First-principles data

At the BLYP level, CdCr2Te4 (space group Fd-3m, no. 227) shows a density of states within about 0.4 eV of the Fermi level of 0.162 states/eV per atom, a spin polarisation near the Fermi level of 58.06 % and a largest spin moment on one atom of 3.237 μB.
According to rMS-RPBEl, PdPt2SbTe (space group P2_1/m, no. 11) has a formation energy of -0.3 eV/atom.
According to MACE-MPA-0 (machine-learned potential), GaScAl2N4 (space group I-4m2) has a formation energy of -1.0 eV/atom.
At the HISS+SOC level, C6H8As2 (space group P21/c) (at 8 GPa) shows a calculated smallest direct gap of 1.731 eV and a hole mass (harmonic mean over directions) of 0.370 m_e.
At the PBE0@PBE level, Ba3SrNb2O9 (space group P6_3/mmc, no. 194) (+3% biaxial strain in the (0001) plane) shows a calculated smallest direct gap of 5.809 eV.
At the PET-OMat-S (machine-learned potential) level, Ag2MgSnS4 (space group I-42m, no. 121) shows a formation energy of -0.5 eV/atom.
At the OFR2 level, RuSe2 (space group P42/mnm) shows a volume of 20 Å³/atom. Experimentally, RuSe2 (Pa-3) has a volume of 17.41 Å³/atom (diffraction).
At the r2SCAN+D3(BJ) level, Bi6Se4S2Te3 (space group P-1, no. 2) shows a formation energy of -0.3 eV/atom.
At the r2SCAN level, Hf2RhZn3 (space group P4mm) shows a volume of 16 Å³/atom.
At the PBEsol level, Ag5Cu3 (space group Amm2, no. 38) (+1.6% uniaxial strain along [010]) shows a density of states within about 0.2 eV of the Fermi level of 0.261 states/eV per atom and a uniaxial stress, positive in tension of 1.282 GPa.
At the PET-OMAD-S (machine-learned potential) level, Sr2SnH8 (space group C2/m, no. 12) (+2% biaxial strain in the (001) plane) shows an energy relative to the unstrained cell of 1.984 meV/atom and a mean in-plane stress, positive in tension of 1.070 GPa.
According to r2SCAN, an isolated sheet of NbSe2Cl2 has an ionization potential of 5.5 eV.
According to r2SCAN+D3(BJ), diantimony trioxide (space group P2_1/m, no. 11) (at 2 GPa) has a lattice constant a of 6.718 Å, a lattice constant b of 7.396 Å, a lattice constant c of 6.805 Å, a density of 5.976 g/cm³, a mean distance to the nearest neighbour of 1.980 Å and a shortest distance from Sb to its first shell of neighbours of 1.966 Å. Experiment gives Sb2O3 (phase not stated) at ambient pressure a density of 5.75 g/cm³ (powder).
At the BEEF-vdW level, Ta5Nb3N6 (space group C2/m) shows a density of states within about 0.4 eV of the Fermi level of 0.364 states/eV per atom.
At the r2SCAN level, Ni4Ru3Al (space group Pmmm, no. 47) (+1.5% biaxial strain in the (001) plane) shows a calculated band gap of 0.0 eV.
According to optPBE-vdW, LaOsSbO6 (space group P312) has a bulk modulus of 126 GPa.
According to HSE12, Hg2PoTe (space group P4/mmm) (+2% uniaxial strain along [110]) has a density of states within about 0.2 eV of the Fermi level of 0.444 states/eV per atom, a mean Fermi velocity of 7.989 10⁵ m/s, an energy relative to the unstrained cell of 2.738 meV/atom and a uniaxial stress, positive in tension of 1.522 GPa.
At the r2SCAN level, Mg3FeO4 (space group Cmmm, no. 65) (remark: not the ground state) shows a formation energy of -2.5 eV/atom.
At the GAM level, Hf6SiGe5 (space group C2, no. 5) shows a formation energy of -0.7 eV/atom.
According to OFR2, TiRuPtCu (space group Pmmm, no. 47) (at 6 GPa) has a density of states within about 0.2 eV of the Fermi level of 0.902 states/eV per atom and a mean Fermi velocity of 2.659 10⁵ m/s.
According to PET-OMat-S (machine-learned potential), PdIr6Sn4 (space group P3m1) has an elastic constant C11 of 274.9 GPa, an elastic constant C12 of 199.7 GPa, an elastic constant C13 of 106.6 GPa, an elastic constant C33 of 294.0 GPa and an elastic constant C44 of -15.78 GPa.
At the r2SCAN level, Zr5VC6 (space group C2/m) (-0.75% biaxial strain in the (001) plane) shows a longest distance from Zr to its first shell of neighbours of 2.385 Å and a strain normal to the (001) plane of 0.389 %.
According to HSE06, MgSO (space group Imm2, no. 44) has a calculated smallest direct gap of 2.978 eV.
At the rSCAN level, Ru2RhNi2Ga5 (space group R-3m, no. 166) shows a density of states within about 0.2 eV of the Fermi level of 0.388 states/eV per atom.
At the GAM level, ZrNbMn4 (space group F-43m) (spins up-up-down-down) shows a density of states within about 0.2 eV of the Fermi level of 1.452 states/eV per atom and a largest spin moment on one atom of 3.198 μB.
At the PBEsol level, FeCu2Zn (space group P4/mmm, no. 123) (remark: doubtful) shows a density of states within about 0.4 eV of the Fermi level of 0.544 states/eV per atom, a spin polarisation near the Fermi level of -38.24 %, a shear modulus (Hill average) of 65.28 GPa, a Young's modulus (Hill average) of 171.6 GPa, a highest zone-centre vibration of the computed cell of 259.6 cm⁻¹ and a largest spin moment on one atom of 2.533 μB.
At the HSE06+D3 level, Bi3SbS2Te4 (space group R3m, no. 160) (-3.6% biaxial strain in the (0001) plane) shows a calculated smallest direct gap of 1.321 eV, an energy relative to the unstrained cell of 22.77 meV/atom and a mean in-plane stress, positive in tension of -3.385 GPa.
According to PBEsol, HfZrTi2V2Ru2 (space group P-4m2, no. 115) (remark: not the ground state) has a formation energy of -0.2 eV/atom.
According to PBEsol, NiAsO2 (space group P1, no. 1) (no spin) has a volume of 12 Å³/atom.
At the r2SCAN+D3(BJ) level, C7H5Br2NO2 (space group P-1, no. 2) (+3% uniaxial strain along [001]) shows a hole mass (harmonic mean over directions) of 2.988 m_e.
According to PET-OMat-S (machine-learned potential), Co4CuSe8 (space group F-43m, no. 216) (+1% biaxial strain in the (111) plane, other dimensions held) has an energy relative to the unstrained cell of 1.514 meV/atom and a mean in-plane stress, positive in tension of 1.262 GPa.
According to SevenNet-0 (machine-learned potential), BaSrSe2O8 (space group P-3m1, no. 164) has a volume of 19 Å³/atom.